DFT results

Task: estimate the DFT (LDA) result for YZnIn<sub>5</sub> in P4/mmm.
Answer: atomic volume 23 A^3/atom

Task: estimate the rVV10 result for Na<sub>2</sub>ScO<sub>6</sub>Cl in R-3.
Answer: elastic Debye temperature θ<sub>D</sub> 680.9 K

Q: What does GW (G₀W₀@PBEsol) give for AgInGeTe<sub>4</sub> in I-4?
A: The computed energy gap is 1.2 eV.

Q: What does SevenNet-l3i5 (machine-learned potential) give for HfInTe<sub>2</sub> in R-3m?
A: The bulk modulus B is 18 GPa.

When As4S5 (P21/m) is measured, the volume is 25.17 Å³/atom (diffraction).
Q: What does MACE-MPA-0+D3(BJ) (machine-learned potential) give for As<sub>4</sub>S<sub>5</sub> in P2<sub>1</sub>/m?
A: The atomic volume is 25 A^3/atom.

Q: What does DFT-HSE06 give for SrPbSSe in R3m?
A: The ΔE<sub>f</sub> is -1.4 eV atom⁻¹.

Q: What does SevenNet-0 (machine-learned potential) give for Sr<sub>2</sub>IrNiO<sub>6</sub> in I4/m?
A: The atomic volume is 13 A^3/atom.

Q: What does DFT-r2SCAN give for Sn5GeSi3C3 in Cm (-1% biaxial strain in the (010) plane) (remark: without LO-TO splitting)?
A: The highest optical phonon frequency at Γ is 591 cm-1.